Simulation summary

MACE-MPA-0+D3(BJ) (machine-learned potential) gives ordered TiCoSb$_{0.75}$As$_{0.25}$ in No. 215 a V/N of 16 A^3/atom. DFT (PBEsol) predicts that CaSb$_{2}$ in No. 63 has a V/N of 27 A^3/atom. MACE-MPA-0 (machine-learned potential) predicts that SrSnPb$_{2}$ in No. 123 has a V/N of 31 A^3/atom. DFT (r2SCAN) predicts that ferroelectric LiTaO$_{3}$ has a V/N of 11 A^3/atom. In experiments on it, the volume is 10.57 Å³/atom (293 K, diffraction). PBE+D3 predicts that ordered Zn$_{0.25}$Cd$_{0.75}$Te in No. 215 has a V/N of 34 A^3/atom. DFT (PBE) predicts that YScInN$_{3}$ in No. 156 has a V/N of 13 A^3/atom. DFT (PBEsol) gives ordered Cd$_{0.6}$Zn$_{0.4}$S$_{0.6}$Te$_{0.3}$Se$_{0.1}$ in No. 1 a V/N of 25 A^3/atom. DFT (PBE) predicts that HfZr$_{2}$Ni$_{3}$Al$_{3}$ in No. 38 has a V/N of 16 A^3/atom. Stillinger-Weber (force field) predicts that Zn8Se3STe4 in I-4m2 has a V/N of 25 A^3/atom. PBE+D3 predicts that dhcp Al in P63/mmc has a V/N of 16 A^3/atom. Experimentally, Al (Fm-3m) has a volume of 16.41 Å³/atom (diffraction). DFT (PBEsol) predicts that PbCdS$_{2}$ in No. 166 has a V/N of 23 A^3/atom. r²SCAN+D3(BJ) predicts that ordered WSe$_{1.5}$S$_{0.5}$ in No. 8 has a V/N of 20 A^3/atom. rVV10 predicts that TaTi$_{2}$Se$_{6}$ in No. 12 has a V/N of 23 A^3/atom. PET-OMat-S (machine-learned potential) gives Fe$_{3}$Ni$_{2}$ in No. 12 a V/N of 11 A^3/atom. DFT (PBEsol) gives BaPbTi$_{2}$O$_{6}$ in No. 160 a V/N of 13 A^3/atom. DFT (PBEsol) gives TiTaSi$_{4}$ in No. 22 a V/N of 14 A^3/atom. CHGNet 0.3.0 (machine-learned potential) predicts that Ta$_{3}$Ge$_{5}$Si in No. 5 has a V/N of 16 A^3/atom. rigid-ion Morse (force field) gives SrCaTi2O6 in I-42m a V/N of 12 A^3/atom. DFT (PBEsol) predicts that ordered Sc$_{0.5}$Al$_{0.5}$N in No. 156 has a V/N of 12 A^3/atom. DFT (PBEsol) gives Mg$_{3}$Al in No. 194 a V/N of 21 A^3/atom. DFT-LDA predicts that NbMoO4 in P1 has a V/N of 11 A^3/atom. revPBE+D3(BJ) predicts that Ga2AlInS6 in R3 has a V/N of 18 A^3/atom. MEAM (force field) gives Mn$_{2}$FeNi in No. 123 a V/N of 12 A^3/atom. PET-OMAD-S (machine-learned potential) predicts that Ge5S2Te3 in Cm has a V/N of 24 A^3/atom.